Calculated properties

At the HSE level, a CaIr2O6(10-11) slab (space group P-31m) (6.6 Å film) shows a largest spin moment on one atom of 0.911 μB.
At the HSE level, a NaNiO6I(11-20) slab (space group P312) (7.4 Å film) shows a largest spin moment on one atom of 0.831 μB.
At the vdW-DF-cx+U level, Sr2FeNbO6 (space group Fm-3m) (remark: not the ground state) shows a largest spin moment on one atom of 4.300 μB.
According to HISS, a Rh4CoAl5(101) slab (space group P4/mmm) (11.6 Å film) has a largest spin moment on one atom of 1.521 μB.
According to BEEF-vdW, a 2D sheet of VOF2 (space group Imm2) (2 layers) has a largest spin moment on one atom of 1.043 μB.
At the BLYP level, a neutral hydrogen interstitial (H(i)) in Cs3SO4F (space group P-43m) (36-atom cell) (remark: doubtful: differences from other cells or methods may come from unequal k-meshes, smearings or other settings) shows a largest spin moment on one atom of 0.368 μB.
According to TASK, MnSb4Se7 (space group C2/m) (remark: not the ground state) has a largest spin moment on one atom of 4.497 μB.
At the LDA level, V2OH2F2 (space group C2/c) shows a largest spin moment on one atom of 1.830 μB.
At the PBEsol+U level, a sheet of Ca2MnBr6 shows a largest spin moment on one atom of 4.624 μB.
At the SCAN level, K3CrO8 (space group I-42m) shows a largest spin moment on one atom of 1.249 μB.
According to r²SCAN, YVO3 (space group Pnma) has a largest spin moment on one atom of 1.617 μB. Experimentally, it has an ordered moment of 1.72 μB (low-temperature perovskite phase (below 75 K), single crystal, for V, neutron diffraction magnetic refinement).
At the HSE level, the (0001) surface of EuCd2Sb2 (space group P-3m1) (14.9 Å film) shows a largest spin moment on one atom of 6.984 μB.
According to GGA-PBEsol, a neutral hydrogen interstitial (H(i)) in CsNbP2O8 (space group C2/m) (36-atom cell) has a largest spin moment on one atom of 0.194 μB.
According to GGA-PBEsol, an indium substitutional on titanium (In(Ti)) in CaTiF6 (space group R-3) (1 in 4) has a largest spin moment on one atom of 0.112 μB.
At the r²SCAN level, Cu2MnSiS4 (space group I-42m) shows a largest spin moment on one atom of 4.334 μB. Measurements on Cu2MnSiS4 (Pmn21) find an ordered moment of 4.1 μB (for Mn, give or take 0.1, at 2 K, by neutron diffraction, on a powder).
At the GGA-PBEsol level, Mo substituting for Ge in Zr3GeO8 (space group I-42m) (1 in 4) (remark: doubtful: differences from other cells or methods may come from unequal k-meshes, smearings or other settings) shows a largest spin moment on one atom of 1.089 μB.
According to HISS, Li2ScMnSe4 (space group P2/m) has a largest spin moment on one atom of 4.294 μB.
At the r²SCAN+rVV10 level, LiMnPO5 (space group P-1) shows a largest spin moment on one atom of 2.430 μB.
At the GGA-PBEsol level, Gd3Au3Bi4 (space group I-43d) shows a largest spin moment on one atom of 6.955 μB.
According to GGA-PBEsol, a PbRuTeO6(11-20) slab (space group P312) (5.3 Å film) (remark: doubtful) has a largest spin moment on one atom of 0.000 μB.
At the r²SCAN level, Mg5VO6 (space group C2/m) shows a largest spin moment on one atom of 2.374 μB.
According to r²SCAN+D4, Ag4BC23F20 (space group Imm2) has a largest spin moment on one atom of 0.135 μB.
According to GGA-PBEsol, Sc5Cu5O13 (space group P1) has a largest spin moment on one atom of 0.319 μB.
At the HSE level, SmBi2O4Br (space group P4/mmm) shows a largest spin moment on one atom of 4.972 μB.